DFT results

Formula & Space group & System & Theory & Remark & Work function [eV] & expt. \\
\hline
AlB2-type B2Hf & - & (11-20)-oriented surface, 4.7 Å film & DFT (LDA) & - & 4.51 & B2Hf (P6/mmm): work function = 3.83 eV \\
FeB-type SiTi & Pnma & (100)-oriented surface, 9.8 Å film & DFT-r2SCAN & - & 2.92 & - \\
LiZn & - & (111) film, about 14 Å thick, with Ga for the outermost Zn & DFT-PBEsol & - & 4.37 & - \\
LaC2 & - & (110) film, about 14 Å thick, with Sr for the outermost La & DFT-PBE & - & 2.45 & - \\
Nb3Te4 & P6_3/m & (0001)-oriented surface, 5.4 Å film & DFT-PBEsol & - & 4.51 & - \\
alpha-Fe & - & (110)-oriented surface, 5.9 Å film & DFT-PBEsol & - & 5.02 & work function = 5.05 eV (bcc, single crystal, (110) face) \\
MoNb & Cmmm & (100)-oriented surface, 8.1 Å film & DFT-PBEsol & - & 3.57 & - \\
NiPd & C2/m & (001)-oriented surface, 4.3 Å film & DFT-PBEsol & - & 5.18 & - \\
MnP-type NiSi & Pnma & (100) surface, 7.7 Å film & DFT-PBEsol & - & 4.90 & NiSi (Pnma): work function = 4.82 eV \\
C3Mo2W & P-6m2 & (11-20)-oriented surface, 5.8 Å film & r²SCAN+SOC & - & 4.40 & - \\
collapsed tetragonal CaFe2As2 & I4/mmm & (100) surface, 5.9 Å film & optB88-vdW & doubtful & 4.24 & CaFe2As2 (122-type iron arsenide, I4/mmm): work function = 2.7 eV ((001) face, photoemission spectroscopy) \\
MnP-type IrSi & - & (001)-oriented surface, 9.4 Å film & DFT-PBEsol & - & 4.81 & IrSi (Pnma): work function = 5.08 eV (photoemission in UHV) \\
N2TaW & P3m1 & (11-20)-oriented surface, 7.6 Å film & DFT (LDA) & - & 3.75 & - \\
Co2GeSi & P2_1 & (001)-oriented surface, 4.6 Å film & DFT-PBE & - & 4.59 & - \\
RhSi & P21/c & (001) surface, 10.2 Å film & DFT-PBEsol & - & 4.90 & - \\
hexagonal GeSb2Te4 & R-3m & (10-11) surface, 7.5 Å film & DFT-PBEsol & - & 4.94 & - \\
CrO4Ti & Cmmm & (100)-oriented surface, 12.7 Å film & optB88-vdW & - & 6.44 & - \\
K5Sr2As3 & I4/mmm & (100) surface, 8.1 Å film & DFT-PBEsol & - & 2.47 & - \\
Pb2SeTe & R-3m & (11-20)-oriented surface, 6.7 Å film & DFT-PBE & - & 4.36 & - \\
CMo & F-43m & (110)-oriented surface, 9.9 Å film & DFT-PBE & - & 4.83 & CMo (phase not stated): work function = 3.8 eV \\
Pt & - & (001)-oriented surface, 15.9 Å film & DFT-PBEsol & - & 5.76 & Pt (fcc, Fm-3m): work function = 5.65 eV (298 K) \\
Fe4S3Se & - & two-dimensional structure & DFT-PBE & doubtful & 4.60 & - \\
NbS4W & - & vanadium-for-Nb substitution in a sheet, 1 in 6 & DFT-PBE & - & 5.92 & - \\
CoNi2Al3 & P-3m1 & (10-10) surface, 10.5 Å film & DFT-PBEsol & - & 4.48 & - \\